formula; space group; case; experiment; theory; remark; result
Pb₂Nb₂O₃(SeO₃)₄; #15; -; -; rVV10; -; ΔE_f -1.59 eV/atom
rock salt LuN; -; -; volume = 13.53 Å³/atom (diffraction); PBEsol; -; volume per atom 13.1 Å^3/atom
spinel Ni₃S₄; -; -; volume = 16.05 Å³/atom (diffraction); AM05; -; volume per atom 14.4 Å^3/atom
Pb2(VO)3(SeO3)5; Pnma; -; -; HSE06; -; ΔE_f -1.44 eV/atom
gadolinium orthoferrite (GdFeO₃); -; -; volume = 11.50 Å³/atom (diffraction); r2SCAN+D3; -; volume per atom 11.4 Å^3/atom
Ir; -; -; -; PBEsol; -; total magnetic moment per atom 0.00 μB/atom
dolomite CaMg(CO3)2; R-3; -; volume = 10.67 Å³/atom (diffraction); PBE; -; volume per atom 11.0 Å^3/atom
layered LiCoO₂; #166; -; volume = 8.04 Å³/atom (298 K, diffraction); optB88-vdW; -; volume per atom 8.1 Å^3/atom
EuIrGe3; I4mm; -; -; RPBE; -; ΔE_f -0.57 eV/atom
PtTe; #166; -; -; PBE; -; "sound velocity, longitudinal 2.69 km/s; transverse acoustic velocity 1.41 km/s; Debye temperature 158 K"
β-MgMoO₄; -; -; volume = 13.23 Å³/atom (293 K, diffraction); HSE06+D3; D3 may have made this false; volume per atom 13.1 Å^3/atom
zinc-blende AlP; F-43m; -; zone-centre TO phonon = 54.62 meV (zincblende, 300 K); r2SCAN+D4; -; transverse optical phonon frequency at the Γ point 444 1/cm
L12 ScAl₃; #221; -; a = 4.103 Å (L12 ordered cubic, 300 K); BEEF-vdW; -; cell parameter a 4.095 Å
Cs2AgBiCl6 double perovskite; Fm-3m; -; C44 = 8.55 GPa (single crystal, 293 K, Brillouin light scattering); B3LYP; -; "elastic stiffness coefficient c33 29.3 GPa; elastic stiffness coefficient c44 7.3 GPa; elastic stiffness coefficient c66 7.3 GPa"
Ce₃Pd₃Bi₄; #220; -; -; PBE; -; computed electronic band gap 0.12 eV
rock-salt VO; Fm-3m; on the r2SCAN+U structure; -; G₀W₀@r2SCAN+U with spin-orbit coupling; -; computed electronic band gap 2.83 eV
cubic CaF₂; -; -; formation enthalpy = -1220 kJ/mol, or -4.215 eV/atom (298 K); optB86b-vdW; -; ΔE_f -4.11 eV/atom
L12 ThRh₃; -; -; volume = 17.82 Å³/atom (diffraction); SCAN; -; volume per atom 17.0 Å^3/atom
Pb₄(BO₃)₂(SO₄); #14; -; -; MS2; -; "cell parameter a 6.955 Å; b lattice parameter 15.907 Å; c lattice constant 9.524 Å; β 109.55 degrees"
YbB₆; #221; -; -; BEEF-vdW; -; total magnetic moment per atom 0.00 μB/atom
spinel MnCr2S4; Fd-3m; -; saturation moment per atom = 0.171 μB (spinel, 1.5 K, extrapolated to zero field, magnetization); LAK; -; total magnetic moment per atom 0.86 μB/atom
rock salt SrO; -; -; refractive index = 1.87 (average index); HSEsol; of the electrons alone, at long wavelengths; "n 1.85; birefringence δ 0.000"
CoTiO₃; #148; -; volume = 10.31 Å³/atom (diffraction); r2SCAN+rVV10; -; volume per atom 10.1 Å^3/atom
K₂ReH₉; #189; at the r2SCAN geometry; -; GLLB-SC; -; computed minimum direct energy gap 9.05 eV